First-principles data

| Crystal | Symmetry | System | Functional | Remark | Result | lab value |
|---|---|---|---|---|---|---|
| cubic Sr₄Ga₆O₁₂S | I4̄3m, No. 217 | - | HSE | - | calculated VBM–CBM gap 3.83 eV | - |
| orthorhombic In₃BP₃As | Amm2, No. 38 | - | r²SCAN | - | formation enthalpy -0.05 eV/atom | - |
| Al5P2As3 | I-4m2 | at 4 GPa | GGA-PBEsol | - | volume per atom 20.9 A^3/atom | - |
| monoclinic AuCu₂GaS₄ | C2, No. 5 | - | PET-OMAD-S (machine-learned potential) | - | ΔE relative to the I4̄2m configuration -6.915 meV per atom | - |
| tetragonal MnCr₃Ga₄ | P4/mmm, No. 123 | - | GGA-PBEsol | - | c13 115.7 GPa; c33 202.7 GPa; c44 88.57 GPa; maximum atom-resolved spin moment 2.463 μ_B; Poisson's ratio (Voigt–Reuss–Hill average) 0.363 | - |
| Li4UO5 | I4/m | - | r²SCAN | without LO-TO splitting | maximum zone-center phonon frequency (no LO-TO splitting) 717 cm-1 | - |
| monoclinic FeAsO₄ | C2, No. 5 | - | LC-ωPBE | - | magnetic moment per atom 0.00 Bohr magnetons per atom | - |
| tetragonal SrZn₃Ga | I4mm, No. 107 | - | r²SCAN | - | density of states N(E) averaged over approximately EF ± 0.2 eV 0.420 states/eV per atom | - |
| CrTa4NbSi6 | P2/m | - | r²SCAN | - | formation enthalpy -0.02 eV/atom | - |
| tetragonal CsTl₂TaSe₄ | I4̄2m, No. 121 | - | GAM | without LO-TO splitting | maximum zone-center phonon frequency (no LO-TO splitting) 255 cm-1 | - |
| scheelite-type LuVO4 | I41/a | -0.8% biaxial strain in the (001) plane | GGA-PBEsol | - | calculated VBM–CBM gap 2.52 eV | unstrained LuVO4 (I41/amd): band gap 3.87 eV (luminescence excitation spectra) |
| Cu3TaS3Te | R3m | - | SCAN+rVV10 | doubtful: it includes the strain energy of another functional's geometry | formation enthalpy -0.60 eV/atom | - |